Computed values

A two-dimensional crystal of alpha-MoTe2 (number of layers: 4) was studied in r2SCAN+rVV10, where its harmonic average of the effective mass of holes over crystal directions equals 1.506 mₑ.

Within r2SCAN, Ta3TiSi8 (C222) is found to have a unit-cell edge length a of 8.386 Å, a unit-cell parameter b of 8.617 Å and a unit-cell edge length c of 4.775 Å.

SnGe3SeSTe2 (Pm, monoclinic) was studied in SevenNet-l3i5 (machine-learned potential), where its maximum zone-centre vibrational frequency of the computational cell equals 232.4 cm^-1 and its mixing energy relative to SnGe3Se2Te2 and SnGe3S2Te2 in the Pm structure equals 0.969 meV atom⁻¹.

Within PET-OMat-S (machine-learned potential), Ti2ZrVGe2Si6 (C222, orthorhombic) is found to have a ΔEf of -0.46 eV per atom.

TeCrO6 (Pm) was studied in PBE+D3(BJ), where its volume equals 14.5 Å3/atom.

The (11-20) surface of MgZn2O3 (P3m1) (6.4 Å film) was studied in PBE, where its E_vac − E_VBM equals 5.66 eV.

Within PBEsol, the (0 0 1) face of HfZrO4 (P2_1/c, monoclinic) (8.0 Å slab) is found to have a mean distance to the closest neighbouring atom of 2.012 Å, a distance between the top and bottom atomic planes of the slab of 6.848 Å and a shortest interatomic distance of 1.956 Å.

The (1 0 0) face of LaRhGe3 (I4mm, tetragonal) (4.4 Å slab) was studied in LDA+SOC, where its computed band-gap energy equals 0.00 eV. When bulk LaRhGe3 (I4mm) is measured, the band gap is 0 eV (a metal, no gap).

Within PET-OMAD-S (machine-learned potential), Pb2Si3Ge5 (Imm2, orthorhombic) is found to have a Voigt–Reuss–Hill shear modulus of 28.68 GPa, a VRH-averaged elastic modulus E of 73.69 GPa, a maximum zone-centre vibrational frequency of the computational cell of 374.8 cm^-1, an isotropic Poisson ratio (VRH) of 0.285, a longitudinal wave velocity of the polycrystalline aggregate of 4.062 km/s and a speed of sound (shear waves, polycrystal) of 2.228 km/s.

Within PET-OMat-S (machine-learned potential), Al7Ga (Fm-3m, cubic) is found to have a volume of 16.7 Å3/atom.

Within PBEsol, the (10-10) face of Li6SbAs (R-3m, rhombohedral) (3.9 Å slab) is found to have a mean distance to the closest neighbouring atom of 2.494 Å, a distance between the top and bottom atomic planes of the slab of 5.830 Å and a shortest interatomic distance of 2.400 Å.

H2MnO2 (C2/m, monoclinic) was studied in LDA+U, where its maximum local spin moment equals 4.595 Bohr magnetons. As measured, H2MnO2 (trigonal, P-3m1) has an ordered moment of 4.9 μB (for Mn, 4.2 K).

Within PBE, the (110) surface of CrMnTe2 (P4/mmm) (5.7 Å film) is found to have a net spin moment of 2.18 μB/atom.

The (10-10) face of ScInF6 (R-3, rhombohedral) (4.9 Å slab) was studied in PBEsol (remark: doubtful: the cells may differ in a second way, such as a distortion that only some of them made, so their differences needn't come from the stated change), where its surface energy γ equals 0.47 J m⁻².

A two-dimensional crystal of WMoO6 (Pmn2_1, orthorhombic) (number of layers: 2) was studied in PBE, where its conduction band minimum below the vacuum level equals 7.06 eV.

A two-dimensional crystal of romarchite (SnO) (number of layers: 4) was studied in rev-vdW-DF2, where its energy of cleavage equals 0.42 J m⁻².

Within HSE06@PBE, the (0 0 1) face of Ge2Si (C2/c, monoclinic) (16.2 Å thick hydrogen-passivated film) is found to have a computed band-gap energy of 1.37 eV.

Within r2SCAN+D3(BJ)-ATM, Sb substituting for Te in a sheet of Y2Te2Se (1 in 14) (remark: doubtful) is found to have a total spin magnetic moment of the cell of 1 Bohr magnetons and a maximum local spin moment of 0.285 Bohr magnetons.

Within MACE-MPA-0 (machine-learned potential), Cu2TeSe (P3m1) is found to have a maximum zone-centre vibrational frequency of the computational cell of 200.2 cm^-1.

The (1 0 0) face of NbAsP (C2/m, monoclinic) (12.1 Å slab) was studied in PET-OMat-S+D3(BJ) (machine-learned potential), where its surface energy γ equals 1.80 J m⁻².

Within PBEsol, MgZn3F8 (Immm) is found to have an electron effective mass of 0.46 mₑ.

The (0 0 1) face of SnGeO4 (P2_1/c, monoclinic) (7.4 Å slab) was studied in PBEsol, where its mean distance to the closest neighbouring atom equals 1.884 Å, its distance between the top and bottom atomic planes of the slab equals 6.786 Å and its shortest interatomic distance equals 1.796 Å.

The (11-20) surface of Co2PBr (P-6m2) (9.8 Å film) was studied in PBE, where its mean distance to the closest neighbouring atom equals 2.240 Å, its distance between the top and bottom atomic planes of the slab equals 9.752 Å and its shortest interatomic distance equals 2.142 Å.

The (0 0 1) face of S phase (MgCuAl2) (10.6 Å slab) was studied in PBEsol, where its workfunction equals 4.21 eV.